Calculated properties

- perovskite LaTaON2 in Imma: HSE06 hybrid DFT calculated Eg (direct) 1.49 eV, calculated energy gap including spin-orbit interaction 1.33 eV, volumetric mass density 9.25 g/cm^3, energy relative to competing phases 49 meV atom⁻¹ [lab value: LaTaON2 (alloy, Imma): band gap 2.0 eV (optical measurement); LaTaON2 (perovskite): optical gap 2.0 eV (powder, 298 K, diffuse reflectance onset)]
- PbZnTi2O6 in R3: r2SCAN meta-GGA volumetric mass density 6.72 g/cm^3, cohesion energy 5.57 eV/atom
- tetragonal LaVO4 in I41/amd: r2SCAN meta-GGA calculated Eg (direct) 3.47 eV
- Te2SeO7 in Pmn21: an optimally tuned hybrid (PBE-based) tuned percentage of short-range HF exchange 26.7 %, spread of the Wannier function used for tuning 1.05 Å²
- K-Na-Ni-Ga compound K4Na4Ni3Ga4 in P-3m1: r2SCAN+rVV10, for the best-conducting or the mean polarisation lowest plasmon energy ħω_p (highest-conductivity or averaged polarization) 5.10 eV
- NbOBr3 in C2: HSE06 hybrid DFT calculated electronic band gap 3.02 eV
- Ta-Bi compound Ta7Bi in Pm-3: r2SCAN meta-GGA magnetic moment per atom 0.00 μB/atom
- WGeSi in P4/nmm: phonons alone in PBEsol, at 300 K 300 K mean free path of conduction electrons 33.7 nm
- sodium copper selenide (NaCuSe) in P63/mmc: r2SCAN+rVV10 with independent particles and HSE06's gap, at long wavelengths independent-particle birefringence Δn in the long-wavelength limit 0.583, zero-frequency IPA refractive index n(0) 2.59
- Hf-Rh-Zn compound HfRh2Zn in Fm-3m: r2SCAN meta-GGA volumetric mass density 12.37 g/cm^3, cohesion energy 5.58 eV/atom, N(EF) 0.148 per eV per atom
- PbTeO4 in C2/c: a calculation of effective masses (r2SCAN on HSE06's structure, without spin-orbit coupling) smallest principal effective mass of holes 1.28 m₀, effective hole mass mh* along the direction of largest mass 7.84 m₀, vertical energy spacing from the valence band edge to the next band below 0.47 eV, minimum interband spacing to the next-higher band over near-edge electron states 1.79 eV, smallest separation ΔE_min to the next band for near-edge hole states 0.29 eV
- Lu4Nb3O12(AsO4) in P-4: r2SCAN+rVV10 formation energy from the elements -3.27 eV/atom